Calculated properties

formula, space group, case, functional, remark, result, experimental value
D019 Co3Pt, -, "(0001) face, d_slab = 4.1 Å", hybrid DFT (HSE06), -, work function 4.58 eV, -
Sc6Ag5Cu, Immm, -, DFT (r2SCAN), -, lattice constant a 4.793 Å; lattice constant b 6.770 Å; lattice constant c 14.37 Å, -
Zr2Nb3Fe, R-3m, "Mn substituting for Nb, 1 in 12", DFT-PBEsol, doubtful, net spin moment of the cell 0.821 μB; largest spin moment on one atom 1.092 μB, -
rhombohedral Li4CaSb2, R-3m, -, PET-MAD-S 1.6 (machine-learned potential), -, bulk modulus 31 GPa, -
trigonal lutetium oxyselenide, P-3m1, "(11-20) face, d_slab = 3.7 Å", hybrid DFT (HSE06), -, mean distance to the nearest neighbour 2.224 Å; distance between the film's outermost nuclei 2.319 Å; shortest distance between two atoms 2.065 Å, -
monoclinic Hf2NiSi2, C2/m, "neutral vacancy on the Hf sublattice (8-fold site), 30-atom cell, chemical potentials of the pure elements", PET-OMat-S (machine-learned potential), -, formation energy 3.94 eV, -
monoclinic Tl2TiCl2Br4, C2/m, -, hybrid DFT (HSE06), -, shortest distance between two atoms 2.308 Å, -
LaRuCo2, R3m, "(11-20) surface, 4.1 Å film", r2SCAN+rVV10, -, magnetic moment 1.04 μB/atom, -
orthorhombic V11Mo, Immm, -, DFT (LDA), -, density of states within about 0.4 eV of the Fermi level 1.541 states/eV per atom, -
tetragonal SrPbSe2, P4/mmm, -, DFT (LDA), doubtful: it includes the strain energy of another functional's geometry, formation energy -1.31 eV/atom, -
rhombohedral Ni2CuAl, R-3m, -, BEEF-vdW, -, density of states within about 0.4 eV of the Fermi level 1.070 states/eV per atom; largest spin moment on one atom 0.000 μB, -
trigonal V2Ru, P-3m1, "(11-20) face, d_slab = 10.3 Å", HSE12s, -, calculated band gap 0.00 eV, -
monoclinic WAlO4, C2/m, -, DFT (r2SCAN), -, formation energy -2.71 eV/atom, -
monoclinic ordered Sn0.8Ge0.2Se2, C2/m, "nanosheet, 2 monolayers", HSE06+D3, -, electron affinity 5.27 eV, -
cubic Nb3Au, Pm-3n, "Sc on the Au site, 1 of 8 replaced", r2SCAN+SOC, -, density of states within about 0.4 eV of the Fermi level 1.094 states/eV per atom, -
TiRhGe, -, "film, in (11-20) orientation,, ≈9-Å-thick layer with the outermost Rh substituted by Co, indices in the ordered crystal's lattice basis", DFT-PBEsol, -, work function 4.47 eV, -
Ca8BiSb5, I-4, "neutral Ca interstitial, 28-atom cell, from the pure elements", hybrid DFT (HSE06), doubtful: it includes the strain energy of another functional's geometry, formation energy 0.14 eV, -
CdHg2S3, Imm2, "(100) surface, 10.4 Å film", hybrid DFT (HSE06), -, mean distance to the nearest neighbour 2.504 Å; distance between the film's outermost nuclei 8.670 Å; shortest distance between two atoms 2.458 Å, -
α-PbO2-type germanium dioxide, -, "Au on the Ge site, 1 of 16 replaced", r2SCAN+rVV10, -, net spin moment of the cell 1 μB; largest spin moment on one atom 0.411 μB, -
potassium manganese fluoride, -, "film, in (100) orientation,, ~9 Å thick, outermost F replaced by Br", DFT (LDA), -, calculated band gap 1.22 eV, -
tetragonal Ta2WCu, P4/mmm, "(110) face, d_slab = 9.2 Å", hybrid DFT (HSE06), -, density of states within about 0.2 eV of the Fermi level 0.605 states/eV per atom, -
monoclinic Ba2VSe4, P21/m, -, PET-OMat-S (machine-learned potential), -, shear modulus (Hill average) 10.85 GPa; Young's modulus (Hill average) 28.29 GPa; highest zone-centre vibration of the computed cell 340.5 cm⁻¹; Poisson's ratio (Hill average) 0.303; longitudinal speed of sound in a polycrystal 2.835 km/s; transverse speed of sound in a polycrystal 1.506 km/s, -
Sr2Ag2Ga, C2/c, "(100) surface, 10.0 Å film", PET-MAD-S 1.6 (machine-learned potential), -, surface energy 0.62 J/m2, -
orthorhombic InMnF3, Ama2, "(100) face, d_slab = 8.1 Å", DFT-PBEsol, not the ground state; doubtful: the result may have an error that comes from the set-up or the analysis, largest spin moment on one atom 4.183 μB, -
rhombohedral YZrPSe, R3m, -, DFT-PBEsol, -, density of states within about 0.2 eV of the Fermi level 0.295 states/eV per atom; mean Fermi velocity 3.478 10⁵ m/s, -
tetragonal GdRuSi, P4/nmm, -, v2-sregTM, -, magnetic moment 2.50 μB/atom, saturation moment per atom 2.133 μB (magnetization)
β-molybdenum diboride, R-3m, "In on the Mo site, with 12.5% indium", hybrid DFT (HSE06), -, density of states within about 0.4 eV of the Fermi level 0.168 states/eV per atom, -
orthorhombic CaSn2Bi2, Cmcm, -, DFT (LDA), -, density of states within about 0.4 eV of the Fermi level 0.437 states/eV per atom, -
tetragonal SrPdCuGe2, I-4m2, -, r2SCAN+SOC, -, calculated band gap 0.00 eV, -
monoclinic AlIn4GaSe6, Cm, -, rev-vdW-DF2, -, electron effective mass 0.09 m_e, -
tetragonal Co2Pd2Ni, I4mm, -, EAM (force field), -, volume 12.7 Å³/atom, -
trigonal Hf2TaSe4Te2, P3m1, "P on the Te site (next to 3 Hf), 1 of 8 replaced", rVV10, -, density of states within about 0.4 eV of the Fermi level 0.355 states/eV per atom, -